First-principles data

[WC] Hf₃NbN₄ [R-3m], -3% biaxial strain in the (0001) plane (remark: doubtful): DOS near EF (about ±0.2 eV) = 0.356 states/eV per atom
[r²SCAN] RbCdI₃ [P6₃mc]: electron effective mass m* = 0.80 m0
[PET-OMat-S (machine-learned potential)] InGaAlN3 [P63mc]: lowest Γ-point phonon frequency excluding acoustic modes (imaginary reported as negative) = 58.18 cm^-1
[GGA-PBEsol] tantalum monoboride [Fm-3m]: DOS near EF (about ±0.2 eV) = 0.184 states/eV per atom, mean Fermi speed = 6.364 10⁵ m/s
[GGA-PBEsol] Sc2GaN3 [I4/mmm], -3.6% uniaxial strain along [001]: calculated band gap = 0.27 eV
[GGA-PBE] LaBiS₃ [P3m1]: atomic volume = 26.5 A^3/atom
[GGA-PBE] Ba₂ZrSnO₆ [P4/mmm]: electron effective mass m* = 0.39 m0
[GGA-PBEsol] L12 Pt3In [Pm-3m]: a = 3.993 Å, theoretical density = 18.26 g/cm3, avg. NN distance rNN = 2.823 Å; vs experiment: a = 3.992 Å (L1_2), density = 18.33 g/cm³ (yixunite, given as specific gravity)
[LAK] Ge₃Si₃N₈ [P-6]: calculated band gap = 4.19 eV
[PET-OMat-S+D3(BJ) (machine-learned potential)] InGaSeTe [P-6m2]: formation enthalpy = -0.35 eV per atom
[PET-OMat-S (machine-learned potential)] Nb₂W₂As₃P₅ [Cm], -2% uniaxial strain along [010]: strain energy = 3.404 meV per atom, uniaxial normal stress (compression negative) = -3.276 GPa
[DFT-LDA] Mg₂SSe [P-4m2]: atomic volume = 24.1 A^3/atom
[vdW-DF2] ScAl₃N₄ [Cm], +2% biaxial strain in the (100) plane (remark: doubtful): electron effective mass m* = 0.95 m0
[GGA-PBE] Sc2In2AlN5 [C2/m], +0.75% uniaxial strain along [010]: calculated minimum vertical band gap = 1.639 eV
[GGA-PBE] AgInSn [Cm]: a = 11.12 Å, length of lattice vector b = 4.253 Å, unit-cell edge length c = 3.128 Å, theoretical density = 7.931 g/cm3, avg. NN distance rNN = 3.092 Å, conventional-cell β = 104.8 degrees
[r²SCAN] alpha-gallium oxide [R-3c] (remark: doubtful: it includes the strain energy of another functional's geometry): formation enthalpy = -2.10 eV per atom; vs experiment: Ga2O3 (C2/m): formation enthalpy = -1080 kJ/mol (298 K)
[rev-vdW-DF2] WMo₃Te₈ [Imm2], -2.25% uniaxial strain along [100]: calculated minimum vertical band gap = 0.880 eV
[GGA-PBE] InGaNAs [R3m], -2% uniaxial strain along [0001]: a = 3.829 Å, unit-cell edge length c = 18.39 Å, theoretical density = 5.833 g/cm3, avg. NN distance rNN = 2.150 Å, minimum first-shell distance around Ga = 1.952 Å, maximum first-shell bond length around gallium = 1.952 Å
[GGA-PBEsol] CuNi₂O₄ [Fd-3m]: atomic volume = 9.5 A^3/atom
[PBE0@PBE] SnSi3C4 [P-43m], +1% uniaxial strain along [111] (remark: doubtful: the k-points may have missed a band edge, or a crossing of bands): calculated band gap = 3.11 eV
[GGA-PBE] BaAl₄ [I4/mmm]: DOS near EF (about ±0.2 eV) = 0.267 states/eV per atom, isotropically averaged Drude plasma energy = 3.834 eV, ħω_p,ab = 4.420 eV, Drude plasma frequency for light polarized along c = 2.243 eV, product of resistivity and electron mean free path, averaged over directions = 25.38 10⁻¹⁶ Ω m², product of resistivity and electron mean free path in the ab plane = 19.59 10⁻¹⁶ Ω m²
[r²SCAN] In₂GaAs₃ [Imm2] (remark: doubtful: it includes the strain energy of another functional's geometry): formation enthalpy = -0.40 eV per atom
[DFT-LDA] SnZnSeTe [Pm]: atomic volume = 27.5 A^3/atom
[GGA-PBEsol] Ba₃SrNb₂O₉ [P-3m1]: atomic volume = 15.5 A^3/atom; vs experiment: Ba3SrNb2O9 (P63/mmc): volume = 16.33 Å³/atom (diffraction)
[PBE+U] BaGd2Te4 [Pnma]: magnetization M = 0.00 Bohr magnetons per atom
[GGA-PBEsol] K₅NaSe₃ [P-62m] (remark: doubtful): hole effective mass (harmonic mean over directions) = 1.175 m0
[PET-OMat-S (machine-learned potential)] HfCuAl [F-43m]: formation enthalpy = -0.26 eV per atom
[PBE+U] TiO2 [P6222]: ΔE relative to P3121 = -0.01 meV per atom
[PET-MAD-S 1.6 (machine-learned potential)] Y₆ScAlN₈ [P2/m], +0.5% uniaxial strain along [100]: strain energy = 0.235 meV per atom, uniaxial normal stress (compression negative) = 1.109 GPa
[r²SCAN] SrInMnO₄ [I4mm] (remark: not the ground state): formation enthalpy = -2.14 eV per atom
[GGA-PBE] Zn4S3Te [Cm]: formation enthalpy = -0.72 eV per atom
[GLLB-SC] Mo₄SSe₅Te₂ [P3m1], P3m1 order with 12% unlike pairs: hole effective mass (harmonic mean over directions) = 1.016 m0